Calculations on Nb2Fe (Cmcm) with r²SCAN yield a bulk modulus of 175 GPa.
Calculations on Nb3Mo2C (C2/m) with r²SCAN yield an atomic volume of 15.2 Å³ per atom.
Calculations on Tb2FeNiC2 (P42/mcm) with r²SCAN (remark: 4f moments left out) yield a net magnetic moment μ of 0.00 μB/atom.
Calculations on Bi2Cu2Se5 (R-3m) with HSE06+D3 yield a formation energy of -0.26 eV per atom.
Calculations on Ag3GaSnO5 (P31m) with r2SCAN+rVV10 yield a theoretical density of 7.40 g/cm3, an E_hull (compound itself excluded from the hull) of 48 meV per atom and an atomization energy per atom of 4.20 eV per atom.
With r2SCAN+rVV10, we obtain for Hg3(BH4)2Te2 (I212121) (no spin) a formation energy of 0.01 eV per atom.
With r²SCAN, we obtain for YRhZnSi (Cmcm) a theoretical density of 6.55 g/cm3, an E_hull (compound itself excluded from the hull) of 176 meV per atom, an atomization energy per atom of 4.67 eV per atom and a N(EF) of 0.54 per eV per atom.
Calculations on CdTe (Pm-3n) with HSE06 yield a calculated direct gap Eg^dir of 1.53 eV and a calculated band gap with SOC of 1.35 eV. Experimentally, CdTe (F-43m) has a band gap of 1.44 eV. Experimentally, CdTe (zincblende, F-43m) has a band gap of 1.43 eV (298 K).